[HSE06] D022 NbPd3 (I4/mmm, #139), Li_{Pd} (site 2 of 2), 1/27 substitution: density of states within about 0.4 eV of the Fermi level = 0.373 states/eV per atom
[SCAN] BaBiBO4 (C2/m), neutral O interstitial, 42-atom cell, from the pure elements (remark: doubtful: it includes the strain energy of another functional's geometry): formation energy = 0.50 eV
[HSE06] Sc3Ir2Ga4 (001) (C2/m, #12), 13.9 Å thick film: calculated band gap = 0.00 eV
[HSE12s] RbMnO4 (001) (Pnma, #62), 3.8 Å thick film: electron affinity = 4.90 eV
[HSE06] Co2Ni7 (11-20) (P-31m, #162), 8.5 Å thick film (remark: doubtful: the run may have ended in a false, metastable or unconverged electronic or spin state): work function = 4.14 eV
[r²SCAN+rVV10] NbCo (Pnma): density of states within about 0.2 eV of the Fermi level = 0.601 states/eV per atom
[LDA] AgIn5 (110) (P4/mmm, #123), 4.6 Å thick film: work function = 4.31 eV
[LDA] lithium niobite (LiNbO2): calculated widest gap near the Fermi level = 2.052 eV, calculated gap between filled and empty levels = 1.626 eV
[HSE06] ScPdSi (Pnma, #62), Ge_{Si}, 1/8 substitution: substitution energy = 0.10 eV
[r2SCAN] V4Cr2Mn3 (P-3m1, #164), neutral v_{V} (next to 3 Cr, 7 Mn and 4 V), relative to the pure elements, supercell of 36 atoms: formation energy = 3.54 eV
[r2SCAN] CoPd9Cu2 (P4/mmm, #123), neutral H_{i}, 48 atoms/cell (remark: not the ground state; doubtful): net spin moment of the cell = 15.96 μB
[LDA] KNa2Ag3P2 (R-3m, #166), neutral V_{K}, relative to the pure elements, supercell of 32 atoms: formation energy = 2.21 eV
[LDA] MoNi2Si2 (P4/mbm), (100) surface, 16.8 Å film (remark: doubtful: it includes the strain energy of another functional's geometry): surface energy = 2.68 J/m²
[MACE-MPA-0 (machine-learned potential)] K4RuN6O12 (R-3), neutral N vacancy, 46-atom cell, from the pure elements: formation energy = 1.21 eV
[r²SCAN+rVV10] zincblende HgTe, Ni_{Hg}, 1/16 substitution (remark: doubtful: the moment doesn't fit the electron count, so bands are partly filled on this k-mesh): calculated gap between filled and empty levels = 0.000 eV
[PET-MAD-S 1.6+D3(BJ) (machine-learned potential)] Sc2S3 (R-3c, #167): formation energy = -2.28 eV per atom [experiment: Sc2S3 (Fddd): formation enthalpy -1171.5 kJ/mol, or -2.4284 eV/atom (298 K)]
[LDA (VWN)] Fe3PtNi4 (I4/mmm, #139), neutral Ni_{Pt}, 32 atoms/cell: density of states within about 0.4 eV of the Fermi level = 0.936 states/eV per atom, spin polarisation near the Fermi level = -55.82 %, net spin moment of the cell = 45.55 μB, largest spin moment on one atom = 2.790 μB
[MACE-MPA-0 (machine-learned potential)] Ru4SeCl9Br2 (P1), middle pair (remark: doubtful: it includes the strain energy of another functional's geometry): interaction energy of the pair (negative for attraction) = -0.149 eV
[optB88-vdW] Cr (Pm-3n), Zr substituting for Cr (12-fold site), 1 in 32: density of states within about 0.4 eV of the Fermi level = 0.952 states/eV per atom
[HSE06+D3] AlPSiS (P3m1, #156), two-dimensional structure, 3 ML (remark: doubtful): ionization potential = 6.75 eV
[r2SCAN] Mg2Pd5Au5 (C2/m, #12): density of states within about 0.4 eV of the Fermi level = 0.356 states/eV per atom
[r2SCAN] MgTl2CoF6 (Fm-3m, #225): spin polarisation near the Fermi level = -100 %, largest spin moment on one atom = 2.694 μB
[HSE06] Hf6In2N (P-3m1, #164) (remark: doubtful: it includes the strain energy of another functional's geometry): formation energy = -0.53 eV per atom
[PBEsol] YNiGe3 (100) (Cmmm, #65), 8.1 Å thick film: surface energy = 1.28 J/m²
[PBEsol] VWMoRu (F-43m), (110) surface, 6.5 Å film: surface energy = 3.08 J/m²
[PBEsol+SOC] L12 Pt3In (Pm-3m), (111) surface, 4.6 Å film (remark: doubtful): density of states within about 0.2 eV of the Fermi level = 1.030 states/eV per atom
[r2SCAN] YRhZn, (10-10) film, about 12 Å thick (on the ordered crystal's own axes): density of states within about 0.2 eV of the Fermi level = 0.373 states/eV per atom
[MACE-MPA-0+D3(BJ) (machine-learned potential)] MgZn2O3 (P-3m1, #164), neutral V_{Mg}, relative to the pure elements, supercell of 24 atoms: formation energy = 6.78 eV
[LDA (VWN)] hcp Co (0001) (P63/mmc, #194), 17.9 Å thick film: calculated band gap = 0.00 eV [experiment: bulk Co (P63/mmc): band gap 0 eV (a metal, no gap)]
[r2SCAN] LaRhSn2 (100) (Cmcm, #63), 11.3 Å thick film: calculated band gap = 0.00 eV
[PBEsol] Ba4SbS2 (P21/m), neutral Sb-on-S antisite, 28-atom cell, from the pure elements: formation energy = 2.01 eV
[r²SCAN+rVV10] Ta2O5 (Pmmn, #59), Pt_{Ta}, doped with 12.5% platinum (remark: doubtful: the moment doesn't fit the electron count, so bands are partly filled on this k-mesh): net spin moment of the cell = 0.875 μB, largest spin moment on one atom = 0.262 μB